Computed values

Q: What does DFT-LDA give for the point defect V_Zn^0 (site 1 of 3) in rhombohedral ordered Cd0.25Zn0.75S [No. 160] (32-atom host supercell)?
A: The computed largest eigenvalue gap in the neighborhood of the Fermi level is 1.414 eV and the computed highest occupied to lowest unoccupied eigenvalue gap is 0.000 eV.
Experiment gives Cd0.25Zn0.75S (alloy, P63mc) a band gap of 3.2 eV (film, optical absorption).